Simulation summary

willemite-II trisilicon tetranitride (space group I-43d, #220), neutral Li at an interstitial site (Li_i), 28-atom simulation cell | DFT-LDA | computed widest gap near the Fermi level 3.548 eV | computed gap between filled and empty levels 0.000 eV; vs lab value: undoped Si3N4 (amorphous): band gap = 5.0 eV (298 K)
SnO (space group Pmn21), F substituting for O, under -0.5% of biaxial strain in the (010) plane, 12.5% F | PBE+D3(BJ) | computed widest gap near the Fermi level 1.139 eV | computed gap between filled and empty levels 0.000 eV; vs lab value: undoped SnO (P4/nmm): band gap = 0.7 eV (indirect, approximate)
LaN3O6 (space group R3m), C substituting for N, 6.67% C | HSE06 hybrid DFT | computed widest gap near the Fermi level 3.464 eV | computed gap between filled and empty levels 0.229 eV | net spin moment of the cell 1 μB | largest spin moment on one atom 0.082 μB
bismuth tribromide (space group C2/m, #12) | r2SCAN+D3(BJ) | computed widest gap near the Fermi level 3.076 eV | computed gap between filled and empty levels 3.076 eV
Rb2CaZnF6 (space group P4/mmm, #123) | PBE0@PBE | computed widest gap near the Fermi level 8.062 eV | computed gap between filled and empty levels 8.062 eV
ordered Mg0.25Zn0.75S (space group P3m1, #156), As on the S site (As_S) (site 2 of 4), x_As = 25% | revPBE+D3(BJ) | computed widest gap near the Fermi level 0.653 eV | computed gap between filled and empty levels 0.000 eV; vs lab value: Mg0.25Zn0.75S (alloy, P63mc): band gap = 3.95 eV (film, 300 K, optical transmission)
ScZnInO4 (space group R3m, #160) | DFT (PBEsol) | computed widest gap near the Fermi level 1.769 eV | computed gap between filled and empty levels 1.769 eV
Cd2ZnSTe2 (space group P3m1, #156), Ga on the Zn site (Ga_Zn), 1-in-4 replacement | RPBE | computed widest gap near the Fermi level 0.445 eV | computed gap between filled and empty levels 0.000 eV
hexagonal perovskite rubidium nickel trichloride, neutral Ni vacancy defect (v_Ni), 30-atom simulation cell | HSE03 | computed widest gap near the Fermi level 2.894 eV | computed gap between filled and empty levels 0.096 eV | net spin moment of the cell 8 μB | largest spin moment on one atom 1.624 μB
Y3InN4 (space group R-3m, #166), neutral In vacancy defect (v_In), biaxially strained by +1.2% in the (0001) plane ({111} in cubic notation), cell of 32 atoms | HSE06 hybrid DFT | computed widest gap near the Fermi level 1.520 eV | computed gap between filled and empty levels 0.000 eV | largest spin moment on one atom 0.348 μB
ordered In0.5Ga0.5Te, Ge on the Ga site (Ge_Ga) in a sheet, x_Ge = 11.1% | r2SCAN meta-GGA | computed widest gap near the Fermi level 0.826 eV | computed gap between filled and empty levels 0.000 eV
ordered CuCl0.5Br0.5 (space group P2_13, #198) | B3LYP | computed widest gap near the Fermi level 2.413 eV | computed gap between filled and empty levels 2.413 eV
ordered Ga0.5Al0.5N (space group P3m1, #156) | HSEsol | computed widest gap near the Fermi level 3.871 eV | computed gap between filled and empty levels 3.871 eV
hexagonal trilithium phosphide, Cd on the Li site (Cd_Li) (9-fold site), +2% (0001) epitaxial strain, dopant fraction 1/54 | r2SCAN meta-GGA | computed widest gap near the Fermi level 0.737 eV | computed gap between filled and empty levels 0.000 eV
ordered Mg0.2Zn0.8O (space group Cm, #8), Ga on the Zn site (Ga_Zn) (site 3 of 4), 1-in-12 replacement | r2SCAN+rVV10 | computed widest gap near the Fermi level 1.384 eV | computed gap between filled and empty levels 0.000 eV; vs lab value: Mg0.2Zn0.8O (wurtzite, P63mc): band gap = 3.58 eV (film, 300 K, UV-Vis transmittance and reflectance)
B1 magnesium sulphide | HSE06 hybrid DFT | computed widest gap near the Fermi level 3.757 eV | computed gap between filled and empty levels 3.757 eV
MoSeTe (space group P-6m2, #187) | HSE06 hybrid DFT | computed widest gap near the Fermi level 0.992 eV | computed gap between filled and empty levels 0.992 eV
ordered In0.5Al0.5Sb (space group P-4m2, #115), +1% biaxial strain in the (001) plane | PBEsol0 | computed widest gap near the Fermi level 2.061 eV | computed gap between filled and empty levels 2.061 eV
CdZnW2O8 (space group P2), neutral O vacancy (site 1 of 4), 24-atom cell | DFT (PBE) | computed widest gap near the Fermi level 1.459 eV | computed gap between filled and empty levels 1.459 eV
AlGa2N3 (space group Imm2, #44), neutral Al vacancy defect (v_Al), 30-atom simulation cell | PBE0@PBE (remark: doubtful) | computed widest gap near the Fermi level 1.562 eV; vs lab value: AlGa2N3 (alloy, P63mc): band gap = 4.09 eV (film, photoluminescence peak)
Cd4SSeTe2 (space group Pm) | r2SCAN meta-GGA | computed widest gap near the Fermi level 0.615 eV | computed gap between filled and empty levels 0.615 eV
W2MoS6, freestanding sheet | DFT (PBE) | computed widest gap near the Fermi level 1.728 eV | computed gap between filled and empty levels 1.728 eV
Sn2Si3Ge5 (space group C2) | HSEsol | computed widest gap near the Fermi level 1.026 eV | computed gap between filled and empty levels 1.026 eV
Na2CuP (space group Cmcm, #63), Se on the P site (Se_P), 1-in-8 replacement | DFT (PBEsol) (remark: doubtful) | computed widest gap near the Fermi level 0.670 eV